Computed values

hexagonal Y2Ni2Te [P-6m2, no. 187], -2% biaxial strain in the (0001) plane; hybrid DFT (HSE06) (remark: without LO-TO splitting); highest optical phonon frequency at Γ 262 cm-1
ecandrewsite (ZnTiO3); DFT (PBEsol) (remark: without LO-TO splitting); highest optical phonon frequency at Γ 686 cm-1
monoclinic RbNaZnS2 [C2/c, no. 15], +3.6% shear strain between [010] and [100]; DFT (PBEsol) (remark: without LO-TO splitting); highest optical phonon frequency at Γ 328 cm-1
tetragonal Cs3Ag2Cl2Br3 [I4/mmm, no. 139], -2% uniaxial strain along [110]; DFT (PBEsol) (remark: without LO-TO splitting); highest optical phonon frequency at Γ 208 cm-1
trigonal Ba3SrNb2O9 [P-3m1, no. 164], +2.4% biaxial strain in the (0001) plane; DFT (PBEsol) (remark: without LO-TO splitting); highest optical phonon frequency at Γ 809 cm-1
TiAl3-type Pd3In [I4/mmm], at 5 GPa; DFT (r2SCAN) (remark: without LO-TO splitting); highest optical phonon frequency at Γ 214 cm-1
tetragonal CdHg4Se4Te [I-4m2, no. 119]; MACE-MPA-0 (machine-learned potential) (remark: without LO-TO splitting); highest optical phonon frequency at Γ 159 cm-1
tetragonal SrCu2Te2 [I4/mmm, no. 139], -1.2% uniaxial strain along [100]; DFT (r2SCAN) (remark: without LO-TO splitting); highest optical phonon frequency at Γ 143 cm-1
orthorhombic La3CuGe3 [Imm2, no. 44], -2% biaxial strain in the (001) plane; MACE-MPA-0 (machine-learned potential) (remark: without LO-TO splitting); highest optical phonon frequency at Γ 213 cm-1
hexagonal CoWN2 [P63mc, no. 186]; DFT (PBEsol) (remark: not the ground state; without LO-TO splitting); highest optical phonon frequency at Γ 811 cm-1
PbSn2S2Se [Cmc21]; DFT (r2SCAN) (remark: without LO-TO splitting); highest optical phonon frequency at Γ 228 cm-1
tetrataenite (NiFe), +3% uniaxial strain along [100]; MACE-MPA-0 (machine-learned potential) (remark: without LO-TO splitting); highest optical phonon frequency at Γ 244 cm-1
rhombohedral YCd2SbO6 [R3, no. 146], on the lattice of YCd2BiO6; hybrid DFT (HSE06) (remark: without LO-TO splitting); highest optical phonon frequency at Γ 674 cm-1
monoclinic WMo5 [C2/m, no. 12]; EAM (force field) (remark: without LO-TO splitting); highest optical phonon frequency at Γ 283 cm-1
tetragonal RhCo2Sn [P4/mmm, no. 123]; hybrid DFT (HSE06) (remark: without LO-TO splitting); highest optical phonon frequency at Γ 232 cm-1
hexagonal YHfAl6 [P-6m2, no. 187]; PET-OMat-S (machine-learned potential) (remark: without LO-TO splitting); highest optical phonon frequency at Γ 311 cm-1
Cu2CdPbS2Se2 [C2]; DFT (PBEsol) (remark: without LO-TO splitting); highest optical phonon frequency at Γ 287 cm-1
rhombohedral Mg2Cd3Se3Te2 [R3m, no. 160]; DFT (PBEsol) (remark: without LO-TO splitting); highest optical phonon frequency at Γ 309 cm-1
β-As2Te3 [R-3m], -4.5% uniaxial strain along [0001], other dimensions held; rVV10 (remark: without LO-TO splitting); highest optical phonon frequency at Γ 181 cm-1; vs experiment: unstrained As2Te3 (R-3m): highest zone-centre phonon = 198.3 cm⁻¹ (powder, 295 K, Raman scattering)
cubic MgZrIrAl [F-43m, no. 216], on the lattice of MgZrIrIn; DFT (r2SCAN) (remark: without LO-TO splitting); highest optical phonon frequency at Γ 303 cm-1
orthorhombic TaWAu8 [Cmmm, no. 65]; DFT (r2SCAN) (remark: without LO-TO splitting); highest optical phonon frequency at Γ 169 cm-1
tetragonal CoIn2 [I4/mcm, no. 140]; hybrid DFT (HSE06) (remark: doubtful; without LO-TO splitting); highest optical phonon frequency at Γ 237 cm-1
Ga2Se2Te [I41md], +1.5% biaxial strain in the (100) plane; DFT (PBEsol) (remark: without LO-TO splitting); highest optical phonon frequency at Γ 280 cm-1
hexagonal YSeF [P-6m2, no. 187]; PET-MAD-S 1.6 (machine-learned potential) (remark: without LO-TO splitting); highest optical phonon frequency at Γ 335 cm-1
Al4Ga [I4/m]; DFT (r2SCAN) (remark: without LO-TO splitting); highest optical phonon frequency at Γ 313 cm-1
tetragonal MoPd4 [I4/m, no. 87], +2% biaxial strain in the (001) plane; SevenNet-l3i5 (machine-learned potential) (remark: without LO-TO splitting); highest optical phonon frequency at Γ 185 cm-1
monoclinic KNaMg2Si4O10F2 [C2/m, no. 12], -4.5% uniaxial strain along [100]; DFT (r2SCAN) (remark: without LO-TO splitting); highest optical phonon frequency at Γ 1158 cm-1
SiGe [Imm2], -0.8% biaxial strain in the (001) plane; DFT (PBEsol) (remark: without LO-TO splitting); highest optical phonon frequency at Γ 467 cm-1; vs experiment: Si0.5Ge0.5 (diamond-type random alloy, Fd-3m): highest zone-centre phonon = 490 cm⁻¹ (film, 300 K, Raman scattering)
rhombohedral B5N2As2Sb [R3m, no. 160]; DFT (PBEsol) (remark: without LO-TO splitting); highest optical phonon frequency at Γ 977 cm-1
tetragonal Ba2Cu2CoO2S2 [I4/mmm, no. 139], at 9 GPa; DFT (PBEsol) (remark: without LO-TO splitting); highest optical phonon frequency at Γ 584 cm-1
tetragonal SrNiSi [P4/nmm, no. 129]; hybrid DFT (HSE06) (remark: without LO-TO splitting); highest optical phonon frequency at Γ 352 cm-1
tetragonal HfZrRu2Sb2 [P-4m2, no. 115], -1.2% uniaxial strain along [110]; DFT (PBEsol) (remark: without LO-TO splitting); highest optical phonon frequency at Γ 204 cm-1